Simulation summary

wolframite-type GaTaO4; r2SCAN; minimum optical phonon frequency ω_min at the Γ point (imaginary modes negative): 116.0 cm^-1; κl,avg (300 K): 9.605 W m-1 K-1; orientation-averaged phonon thermal conductivity at 300 K for isotopically pure material: 9.628 W m-1 K-1
HfZrPtTeS5 (Cm, monoclinic); HSE06 (remark: doubtful: it includes the strain energy of another functional's geometry); HfZrPtS6–HfZrPtTe6 mixing energy (Cm endmembers as reference): 11.91 meV per atom
ScSb (P63/mmc, hexagonal), external pressure of 0.5 GPa; r2SCAN; average volume per atom: 25.8 Å3/atom [observed: ScSb (Fm-3m) at ambient pressure: volume = 25.05 Å³/atom (diffraction)]
Al4PAs2Sb (I-42m, tetragonal), [100] axis strained uniaxially by +3%; GFN1-xTB (tight binding); E_strain: 3.344 meV per atom; σ_uniaxial (tensile > 0): 1.685 GPa